DFT results

Task: estimate the DFT (PBEsol) result for FeCo3Ru4Ni6 in Pm.
Answer: magnetic moment 0.44 μB/atom

Task: estimate the AM05 result for Pt3Ni3GeSi2 in I-4m2 (at p = 6 GPa).
Answer: volume per atom 13.7 Å^3/atom

Q: What does r2SCAN meta-GGA give for Pb4Zr3TiO12 in P4/mmm (at p = 2 GPa)?
A: The electron band mass is 0.85 m0.

Task: estimate the TPSSh result for NaSrHfNbO6 in P42/mmc.
Answer: calculated E_gap 3.40 eV

Q: What does SevenNet-l3i5 (machine-learned potential) give for TiRhCu4 in F-43m?
A: The heat of formation is -0.18 eV/atom.

As measured, PuNi3 (R-3m) has a volume of 14.64 Å³/atom (diffraction).
Q: What does HSE12s give for PuNi3 in Pm-3m?
A: The volume per atom is 14.1 Å^3/atom.

Q: What does PBEsol+DMFT give for Sr3Rh7Cu2 in R-3m (at 5 GPa)?
A: The largest long-lived d-shell local moment in the paramagnetic state is 0.138 μB, the maximum instantaneous local moment of a d shell is 1.167 μB and the quasiparticle mass enhancement is 1.230.

Task: estimate the PET-OMAD-S (machine-learned potential) result for Rb2ZnGeSe4 in P42/mcm.
Answer: heat of formation -0.68 eV/atom

Task: estimate the rVV10 result for CBr2Te4 in Pna21.
Answer: mh* (harmonic average over directions) 0.871 m0

Task: estimate the HSE06 hybrid DFT result for Mg2AsN3 in Cmc21 (+2.25% shear strain between [100] and [001]).
Answer: avg. NN distance rNN 1.872 Å, minimum distance from As to its nearest neighbors 1.754 Å and distance from As to its farthest first-shell neighbor 1.851 Å

Q: What does r2SCAN meta-GGA give for Co3Ag4Cu5 in P3m1?
A: The cell length a is 2.669 Å, the lattice constant c is 26.09 Å, the ρ is 9.553 g/cc and the avg. NN distance rNN is 2.551 Å.

Task: estimate the DFT (PBEsol) result for TiVO3 in R3c (remark: not the ground state).
Answer: magnetic moment 0.27 μB/atom

Q: What does MACE-MPA-0 (machine-learned potential) give for MgVF6 in Fm-3m?
A: The Voigt–Reuss–Hill shear modulus is 40.76 GPa, the E_Hill is 103.7 GPa, the elastic stiffness coefficient c11 is 176.0 GPa, the elastic stiffness coefficient c12 is 25.67 GPa, the elastic stiffness coefficient c44 is 26.37 GPa and the Poisson's ratio (Voigt–Reuss–Hill average) is 0.272.

Task: estimate the HSEsol result for gamma-SeO2 ((001) plane strained biaxially by -1%).
Answer: calculated minimum direct energy gap 5.315 eV

Q: What does PBEsol+DMFT give for wilkmanite (Ni3Se4) in C2/m?
A: The largest long-lived d-shell local moment in the paramagnetic state is 0.134 μB, the maximum instantaneous local moment of a d shell is 1.084 μB and the quasiparticle mass enhancement is 1.301.

Task: estimate the GFN1-xTB (tight binding) result for NbS2 in R-3m (-1.2% biaxial strain in the (0001) plane).
Answer: volume per atom 15.7 Å^3/atom

When NbSe2 (P63/mmc) is measured, the bulk modulus is 41 GPa.
Task: estimate the rev-vdW-DF2 result for NbSe2 in Pa-3.
Answer: bulk modulus B 103 GPa

Q: What does DD-r2SCANH give for CH3GeNO in Pnma?
A: The calculated E_gap is 8.82 eV.

Task: estimate the PET-OMAD-S+D3(BJ) (machine-learned potential) result for In5GaSb6 in P3m1 (at p = 6 GPa).
Answer: volume per atom 29.3 Å^3/atom

Q: What does AM05+U give for La2FeGe4 in Amm2?
A: The DOS near EF (about ±0.2 eV) is 0.683 states/eV per atom, the spin polarisation in the vicinity of the Fermi level is -24.01 % and the maximum local spin moment is 1.343 μB.

Q: What does DFT (PBEsol) give for Ba2SnGeO6 in P4/mmm ((001) plane strained biaxially by +1.2%)?
A: The lattice strain Δd/d0 of the (001) planes is -0.747 %.

Q: What does r2SCAN meta-GGA give for TiFe2B4 in Immm (on the lattice of TiIr2B4)?
A: The spin polarisation in the vicinity of the Fermi level is -21.83 % and the maximum local spin moment is 2.522 μB.

Q: What does SevenNet-0 (machine-learned potential) give for Cs2RhCl5 in P4/mmm?
A: The wavenumber of the lowest-lying optical phonon at the Brillouin zone centre (negative if imaginary) is 35.82 cm^-1.

Task: estimate the HSE06 hybrid DFT result for FeMnO3 in P21/m (at p = 4 GPa).
Answer: maximum local spin moment 3.684 μB

Q: What does optB86b-vdW give for C6H4BrNO in P21?
A: The calculated minimum direct energy gap is 0.797 eV.

Experiment gives PbTe (Fm-3m) a volume of 33.61 Å³/atom (298 K, diffraction).
Task: estimate the HISS result for rocksalt PbTe in Fm-3m.
Answer: volume per atom 34.3 Å^3/atom

Q: What does HSE06 hybrid DFT give for Li4IrAuIn2 in P-6m2?
A: The volume per atom is 18.0 Å^3/atom.

Task: estimate the r2SCAN-L result for Ni5Sn in Cmmm.
Answer: DOS near EF (about ±0.2 eV) 1.413 states/eV per atom

Q: What does HSE06@PBE give for CsLiSn4Cl10 in I422?
A: The calculated E_gap is 3.76 eV.

Task: estimate the RS-DDH result for C18H16O2 in P21/c.
Answer: calculated E_gap 4.81 eV

Q: What does rigid-ion Morse (force field) give for NiCr2SnO6 in R3 ((11-20) plane strained biaxially by +0.75%)?
A: The strain energy is 1.270 meV atom⁻¹ and the average in-plane stress (tensile positive) is 2.563 GPa.

Q: What does vdW-DF2 give for UNCl in P4/nmm (remark: doubtful)?
A: The DOS near EF (about ±0.2 eV) is 1.167 states/eV per atom and the spin polarisation in the vicinity of the Fermi level is 100 %.